First-principles data

Compound & Space group & System & Theory & Remark & Result & lab value \\
\hline
HfMoS$_{4}$ & - & two-dimensional crystal, isotropic in-plane strain of +1.5% & PBEsol & - & mean nearest-neighbour (NN) spacing 2.447 Å; thickness t measured between outermost atomic centres 3.127 Å; distance from sulfur to the closest atom in its first coordination shell 2.420 Å; maximum first-shell S–neighbour separation r$_{max}$ 2.585 Å & - \\
ordered W$_{0.5}$Mo$_{0.5}$Al$_{5}$ & P312, trigonal & +4.5% shear deformation between [11$\bar{2}$0] and [1$\bar{1}$00] & PBE & - & density of electronic states g(E) within roughly 0.4 eV on either side of the Fermi level 0.200 states/eV per atom; shear component of the stress tensor 3.834 GPa & - \\
NaBiO$_{2}$ & R$\bar{3}$m, rhombohedral & - & PBE & - & lowest zone-centre optic mode frequency (negative when imaginary) -32.78 cm-1 & - \\
rock-salt PbTe & Fm-3m & -0.5% biaxial strain in the (110) plane & PBE & without LO-TO splitting & highest Γ-point phonon frequency 35 cm-1 & unstrained PbTe (Fm-3m): highest zone-centre phonon 31.69 cm⁻¹ (300 K, zone-centre TO phonon) \\
Fe$_{2}$CoPd & P4/mmm, tetragonal & under biaxial strain of -1.5% in the (001) plane & PBE & - & a 2.706 Å; cell length c 6.874 Å; density 9.140 g cm⁻³; mean nearest-neighbour (NN) spacing 2.516 Å; distance from cobalt to the closest atom in its first coordination shell 2.456 Å; maximum first-shell Co–neighbour separation r$_{max}$ 2.706 Å & - \\
ordered MgS$_{0.25}$Se$_{0.25}$Te$_{0.5}$ & R3m, rhombohedral & - & MACE-MPA-0 (machine-learned potential) & - & Voigt–Reuss–Hill shear modulus 15.70 GPa; aggregate Young's modulus Y (VRH) 42.26 GPa; C$_{11}$ 69.96 GPa; C$_{12}$ 34.59 GPa; C$_{13}$ 30.33 GPa; C$_{33}$ 81.69 GPa & - \\
Hf$_{2}$CrN$_{3}$ & P$\bar{3}$m1, trigonal & - & PET-OMat-S (machine-learned potential) & not the ground state & bulk modulus 248 GPa & - \\
WCoGe$_{2}$Si$_{2}$ & P4/mmm, tetragonal & - & PBE & - & density of electronic states g(E) within roughly 0.2 eV on either side of the Fermi level 0.298 states/eV per atom & - \\
Co$_{4}$NiAl$_{5}$ & P4/m, tetragonal & under biaxial strain of -3.6% in the (001) plane & MEAM (force field) & - & mean atomic volume 11.4 Å3/atom & - \\
Rb3TaO8 & I-42m & +2.4% uniaxial strain along [100], other dimensions held & PBEsol & - & calculated E$_{gap}$ 3.39 eV & - \\
Sc3Ga2AlN6 & P3m1 & - & PBE & - & CBM effective mass 0.27 m_e & - \\
NaSnIBr2 & P4/mmm & - & PBE & doubtful: the gap is so narrow that the bands may be inverted & CBM effective mass 0.06 m_e & - \\
BiGa$_{2}$AlP$_{4}$ & Pm, monoclinic & - & PET-OMat-S (machine-learned potential) & - & bulk modulus 51 GPa & - \\
Zr$_{3}$Fe$_{3}$Ge$_{2}$Si$_{10}$ & P2, monoclinic & - & PBE & - & net magnetic moment μ 0.15 μB/atom & - \\
Zr$_{3}$Nb$_{2}$C$_{5}$ & I4/mmm, tetragonal & - & PET-MAD-S 1.6 (machine-learned potential) & - & lowest zone-centre optic mode frequency (negative when imaginary) 114.6 cm-1 & - \\
LiNiGa$_{2}$ & Fm$\bar{3}$m, cubic & - & vdW-DF2 & - & density of electronic states g(E) within roughly 0.2 eV on either side of the Fermi level 0.352 states/eV per atom; mean Fermi velocity ⟨v$_{F}$⟩ 8.224 10⁵ m/s & - \\